Calculated properties

formula	space group	system	experiment	functional	remark	result
InBNSb	P3m1	-	-	DFT-PBEsol	-	lowest optical phonon at the zone centre (negative if imaginary) 63.17 cm⁻¹
Ag	Fm-3m	at 7.5 GPa	Ag (Fm-3m) at ambient pressure: density = 10.5 g/cm³ (bulk); Ag (cubic, Fm-3m) at ambient pressure: a = 4.08 Å (300 K)	DFT-PBE	-	lattice constant a 4.053 Å; density 10.76 g/cm³; mean distance to the nearest neighbour 2.866 Å; shortest distance from Ag to its first shell of neighbours 2.866 Å; longest distance from Ag to its first shell of neighbours 2.866 Å; change in volume -6.639 %
SnPbSSe	-	isolated sheet	-	DFT-PBE	doubtful	electron affinity 2.82 eV
ScAuAl	F-43m	-	-	DFT-PBE	-	lowest optical phonon at the zone centre (negative if imaginary) 172.4 cm⁻¹
Li2SrNb2O7	I4/mmm	-	volume = 11.76 Å³/atom (diffraction)	DFT-PBEsol	-	volume 11.7 Å³/atom
ordered PbZr0.5Ti0.5O3	P4mm	-	-	DFT-HSE06	-	calculated smallest direct gap 4.166 eV
spinel MgRh2O4	Fd-3m	-1% uniaxial strain along [001]	-	HSE06@PBE	doubtful: the step to a band edge, which was taken from another method's bands, may not hold here	calculated smallest direct gap 2.925 eV
SiC	P3m1	-	SiC (3C (zinc blende), F-43m): highest zone-centre phonon = 797.5 cm⁻¹ (292 K, FTIR reflectance)	DFT-PBE	without LO-TO splitting	highest zone-center phonon 888 cm-1
CdInGaSe4	P222	-	-	DFT-PBEsol	-	calculated smallest direct gap 0.839 eV
TaNb2CN2	Imm2	-1.5% biaxial strain in the (001) plane	-	DFT-PBEsol	-	calculated band gap 0.00 eV
Co3NiSi4	R3	-1.5% uniaxial strain along [1-100]	-	SevenNet-0 (machine-learned potential)	-	volume 11.0 Å³/atom
Ta3Al5	Pmmm	-1% biaxial strain in the (001) plane	-	DFT-PBEsol	-	density of states within about 0.2 eV of the Fermi level 0.483 states/eV per atom